Simulation summary

Crystal, Symmetry, System, Theory, Remark, Result, lab value
ZrNb₂Mn, "P4/mmm, No. 123", +4.5% uniaxial strain along [110], GGA-PBEsol, -, V/N 16.8 A^3/atom, -
Al₂In₂NPAs₂, "C2, No. 5", -, GGA-PBEsol, -, computed band gap 0.00 eV, -
Co₂Ni₃Pd₃, "P2/m, No. 10", -2% uniaxial strain along [010], SevenNet-l3i5 (machine-learned potential), -, strain energy Es 2.987 meV/atom; uniaxial stress (tension positive) -3.937 GPa, -
ZrNbSe2Te2, P3m1, -, BEEF-vdW, -, V/N 27.4 A^3/atom, -
ZnS, P63mc, at 2.5 GPa, PET-MAD-S 1.6+D3(BJ) (machine-learned potential), -, V/N 18.7 A^3/atom, "ZnS (16-layer polytype, P63mc) at ambient pressure: volume 19.78 Å³/atom (diffraction)"
Ba₃FeSn₂O₉, "P3̄m1, No. 164", at 10 GPa, PBEsol+SOC, -, density of states N(E) averaged over approximately EF ± 0.4 eV 0.206 states/eV per atom; maximum absolute site-resolved orbital moment m_orb 0.012 μ_B, -
Al8N4AsP3, Cm, +0.75% uniaxial strain along [010], GGA-PBEsol, -, V/N 14.8 A^3/atom, -
LaBi, "P4/mmm, No. 123", on the lattice of LaSb, r²SCAN, doubtful, mean Fermi velocity ⟨vF⟩ 3.767 10⁵ m/s, -
MgMnSTe, P4/mmm, -, r²SCAN, not the ground state, magnetization M 1.23 Bohr magnetons per atom, -
SrCaPt6Ga4, P6/mmm, -, PET-MAD-S 1.6 (machine-learned potential), -, V/N 18.1 A^3/atom, -
Ge₂SiC₂, "C2/m, No. 12", -, SOGGA, doubtful: it includes the strain energy of another functional's geometry, E_form 0.59 eV atom⁻¹, -
Pd₇Al, "I4/mmm, No. 139", "+1.6% biaxial strain in the (001) plane, other dimensions held", GGA-PBEsol, doubtful, strain energy Es 9.204 meV/atom, -